PBE+D3(BJ) gives Sn2S3Se (Cm) (Cm order with 42% unlike pairs) a cell volume per atom of 23.3 Å3/atom.
PBE gives orthorhombic ZnCuOS (Pmmm) a cell volume per atom of 14.8 Å3/atom.
PW91 gives triclinic SnGeBi2Te5 (P1) a cell volume per atom of 34.8 Å3/atom.
In the lab, AlSb (F-43m) shows a volume of 28.86 Å³/atom (diffraction). RPBE+D3 gives AlSb (aluminum antimonide) a cell volume per atom of 29.6 Å3/atom.
LDA predicts that monoclinic TaNb3C2N2 (Cm) (uniaxially strained by +2% along [010]) has a cell volume per atom of 12.4 Å3/atom.
PBEsol gives Hf3Sn3N8 (P-6) (remark: doubtful) a cell volume per atom of 16.7 Å3/atom.
LDA predicts that InB2P3 (Cmcm) has a cell volume per atom of 17.9 Å3/atom.
SevenNet-0+D3(BJ) (machine-learned potential) gives monoclinic Sc2GeSiO7 (Cm) a cell volume per atom of 12.1 Å3/atom.
PBEsol gives WMoC2 (Pmm2) a cell volume per atom of 10.3 Å3/atom.
EAM (force field) predicts that σ-Ta2Al (P4_2/mnm) (pressure: 2.5 GPa) has a cell volume per atom of 17.8 Å3/atom.
PBEsol gives WMoSe6 (P21) a cell volume per atom of 24.7 Å3/atom.
Experimentally, unstrained KAsF6 (R-3) has a volume of 14.17 Å³/atom (291 K, diffraction). PBE gives rhombohedral potassium hexafluoroarsenate (uniaxially strained by -3% along [11-20]) a cell volume per atom of 15.4 Å3/atom.
PBEsol gives trigonal PbCdSSe (P3m1) (uniaxially strained by -1% along [11-20]) a cell volume per atom of 24.5 Å3/atom.
In experiments on unstrained MgS (Fm-3m), the volume is 17.61 Å³/atom (diffraction). LDA predicts that hexagonal MgS (magnesium sulfide) (P6_3mc) (biaxially strained by -1.5% in the (11-20) plane) has a cell volume per atom of 22.1 Å3/atom.
MACE-MPA-0 (machine-learned potential) gives TaNiAl2 (I4/mmm) (remark: doubtful: it relaxed to a cell whose proportions differ from the given one's by over 8%) a cell volume per atom of 14.2 Å3/atom.
PBEsol predicts that Co3RuSi4 (R3) has a cell volume per atom of 11.2 Å3/atom.